DFT results

ReMoTiS6 [P3m1, trigonal] by LDA => magnetic moment 0.0 μB/atom
Co7LiCu4 [Pmm2] by GGA-PBEsol => formation energy 0.1 eV/atom
Ca3Ti2O7 [Imm2] by r2SCAN-L => hole mass (harmonic mean over directions) 1.477 m_e
C16H4Br4N4 [P-1, triclinic], (100) in-plane biaxial strain of +2.4% by HSE06+D3 => volume 15 Å³/atom
Ag2MgCaCs2S4 [C222, orthorhombic] by r²SCAN => volume 29 Å³/atom
cubic perovskite NbBaO3, under 3 GPa by GGA-PBEsol => volume 13 Å³/atom [experiment: NbBaO3 (Pm-3m) at ambient pressure: volume = 13.18 Å³/atom (diffraction)]
CdBa2B2O6 [R-3m, rhombohedral] by DD-r2SCANH => calculated band gap 6.3 eV
GaZr4Si [I422, tetragonal] by GGA-PBEsol => lowest optical phonon at the zone centre (negative if imaginary) 115.6 cm⁻¹
GaInPAs [Pmm2], at 2 GPa by QSGW => calculated band gap 1.6 eV
AlBiS [Cmc21] by r²SCAN => density 5.374 g/cm³, mean distance to the nearest neighbour 2.436 Å, lattice constant a 3.470 Å, lattice constant b 15.44 Å, lattice constant c 6.182 Å, mean distance from the S site to its 3 nearest neighbours 2.305 Å
SnMg2SiN4 [I-4, tetragonal], (001) in-plane biaxial strain of -4.5% by LDA => energy relative to the unstrained cell 27.60 meV/atom, mean in-plane stress, positive in tension -8.751 GPa
YAl2Hf3C5N [P1] by GGA-PBEsol => formation energy -0.5 eV/atom
In2V2C [P63/mmc, hexagonal] by PET-OMat-S (machine-learned potential) => formation energy -0.3 eV/atom
SnFe5 [P-3m1, trigonal], (0001) in-plane biaxial strain of -1.5% by PBEsol+DMFT => largest lasting moment of a d shell in the paramagnet 2.242 μB, largest instantaneous moment of a d shell 2.553 μB
Al5RhNiCo2Ru [Amm2, orthorhombic] by MACE-MPA-0 (machine-learned potential) (remark: without LO-TO splitting) => highest zone-center phonon 364 cm-1
Ga3ScLa4O12 [P-1, triclinic], keeping the La4AlGa3O12 lattice by HSE => mean distance to the nearest neighbour 2.030 Å, mean distance from the Sc site to its 6 nearest neighbours 2.027 Å
NiFr2H4 [I4/mmm, tetragonal], under 3 GPa by HSE => electron effective mass 0.46 m_e
Al7PSb6 [I-4m2, tetragonal] by HSE => formation energy -0.3 eV/atom
BiAsSe3 [R3m, rhombohedral] by LDA => volume 24 Å³/atom
Np [P4/nmm, tetragonal] by SevenNet-l3i5 (machine-learned potential) => lowest optical phonon at the zone centre (negative if imaginary) 39.87 cm⁻¹
Sn3CoAgAu7 [Imm2, orthorhombic] by GGA-PBEsol (remark: doubtful) => density of states within about 0.4 eV of the Fermi level 0.436 states/eV per atom, spin polarisation near the Fermi level -26.40 %
BiSn2Ni3 [Cmcm, orthorhombic] by PET-OMat-S (machine-learned potential) => shear modulus (Hill average) 41.38 GPa, Young's modulus (Hill average) 109.6 GPa, Poisson's ratio (Hill average) 0.324, longitudinal speed of sound in a polycrystal 4.085 km/s, transverse speed of sound in a polycrystal 2.084 km/s, elastic Debye temperature 264.9 K
FeLi4P2 [Immm, orthorhombic] by LDA (remark: without LO-TO splitting) => highest zone-center phonon 476 cm-1
CePd2Al3In5 [Cm], +1.5% biaxial strain in the (100) plane by r²SCAN => density of states within about 0.4 eV of the Fermi level 0.396 states/eV per atom, spin polarisation near the Fermi level 35.08 %, largest spin moment on one atom 1.017 μB
Zn4Cu3Ag [P4/mmm, tetragonal], [001] axis strained uniaxially by -0.75% by r²SCAN => volume 13 Å³/atom
Al9Rh5Cu [R3, rhombohedral], under 3 GPa by r²SCAN => volume 15 Å³/atom
Y2NiZn [P4/mmm] by WC => lowest optical phonon at the zone centre (negative if imaginary) 92.83 cm⁻¹
NaNCO [R3m, rhombohedral], (0001) in-plane biaxial strain of -1.2% by GW (G₀W₀@PBE) => calculated smallest direct gap 7.855 eV
CuCsF6 [R-3, rhombohedral], (10-10) in-plane biaxial strain of +1% by r2SCAN+SOC => calculated band gap 1.3 eV
Ta2YLaO8 [C2, monoclinic], (001) in-plane biaxial strain of +2% by r²SCAN => longest distance from Y to its first shell of neighbours 2.499 Å, strain normal to the (001) plane -1.772 %
Pt4Nb3TaSi4 [Pm, monoclinic] by WC => density of states within about 0.4 eV of the Fermi level 0.560 states/eV per atom
Ag3W5 [C2/m, monoclinic] by r²SCAN => density of states within about 0.2 eV of the Fermi level 0.678 states/eV per atom